compound, space group, system, theory, result
monoclinic WCdSr2O6, -, -, r²SCAN+U, shear modulus of elasticity 55 GPa; Young's modulus of elasticity 146 GPa
bismuth tin selenide Bi2SnSe4, "R-3m, no. 166", start: r²SCAN, GW (G0W0 from r²SCAN), computed E_gap 0.5 eV
Zn7MgAg16Si8Se32, "I-4, no. 82", -, r²SCANh, magnetization M 0.0 μB/atom
tantalum telluride TaTe5, "Cmcm, no. 63", -, vdW-DF-cx, magnetization M 0.0 μB/atom
Ca3Au, Pnma, (021) surface, r2SCAN, surface energy 0.6 J/m2
MgCd2O3, Cmc21, (310) surface, r2SCAN, surface energy 1.1 J/m2
SrBa2TeO6, "C2/m, no. 12", -, an estimate of Ce³⁺'s light (r²SCAN+U ΔSCF and a learned potential's force constants), estimated ΔE_Stokes(Ce³⁺) 0.35 eV; estimated spectral width of each of the two luminescence bands of trivalent cerium at 300 K 271 meV
Y16Hf15TiO56, R-3m, -, r2SCAN, theoretical density 7.37 g/cm3; energy relative to the most stable decomposition products 34 meV per atom; cohesive energy E_c 7.52 eV/atom
barium indium oxide Ba3In2O6, "I4/mmm, no. 139", (001) surface, the study of adsorption in HSE06 (starting from r²SCAN+rVV10's structures), adsorption energy E_ads of CO calculated with the HSE06 hybrid functional -0.30 eV
Sr2LaSbO6, P21/c, (11-1) surface, r2SCAN, surface energy 1.1 J/m2
Na2HoWO8P, "Ibca, no. 73", -, r2SCAN, enthalpy of formation -2.8 eV/atom
Bi4Sb3Te, "Pm, no. 6", (111) surface, r²SCAN+rVV10, surface energy 0.4 J/m2
Pr2NCl3, "Ibam, no. 72", -, r²SCAN+rVV10, enthalpy of formation -2.5 eV/atom
Ni2BiBP2O10, "P21/m, no. 11", -, r²SCAN+U, magnetization M 0.0 μB/atom
NiPdSi, P-62m, -, r2SCAN, K_0 205 GPa
intermetallic ZrCoGa2, "I4mm, no. 107", -, r2SCAN, computed E_gap 0.0 eV